Calculated properties

Sr2CaSe3 (Cmcm, orthorhombic), shear strain of +3.38% between the [001] and [010] directions
functional: HSEsol
calculated minimum direct energy gap: 2.638 eV

Cs2RbAsF6 (Fm-3m, cubic), under biaxial strain of +1.2% in the (110) plane
functional: PBEsol
calculated minimum direct energy gap: 4.476 eV

CuAgGa2S3Te (Cm, monoclinic)
functional: sX-LDA
calculated minimum direct energy gap: 0.927 eV

orthorhombic-I ZrO2, (001) plane strained biaxially by +1.6%, remaining dimensions unchanged
functional: evGW0@PBEsol
calculated minimum direct energy gap: 5.539 eV
measured: unstrained ZrO2 (monoclinic, P21/c): smallest direct gap 5.3 eV (electron energy loss spectroscopy)

Cd2MgZn3S6 (Pm, monoclinic)
functional: TASK
calculated minimum direct energy gap: 3.278 eV

Sr8Sn3GeP8 (P1), on the lattice of Ba8Sn3GeP8
functional: HSE06
calculated minimum direct energy gap: 1.155 eV

ordered Ga0.5Al0.5N (Cm, monoclinic), under biaxial strain of +0.75% in the (100) plane
functional: r²SCAN
calculated minimum direct energy gap: 3.342 eV

Na2SrBe2F8 (R-3m), +3.6% shear strain between [11-20] and [1-100]
functional: r²SCAN
calculated minimum direct energy gap: 8.406 eV